r2SCAN predicts that Sc2ZrPd3 in Immm has a volume of 18.8 Å³ per atom.

r²SCAN+D3(BJ) gives ZnCdOS in Cc a volume of 17.3 Å³ per atom.

rVV10 predicts that Hf₂SnS₂Se₄ in P3m1 ((0001) in-plane biaxial strain of -1.5%) has a volume of 24.6 Å³ per atom.

Measurements on Bi2S3 (Pnma) find a volume of 24.91 Å³/atom (diffraction). r²SCAN+D3(BJ) gives orthorhombic Bi₂S₃ a volume of 25.0 Å³ per atom.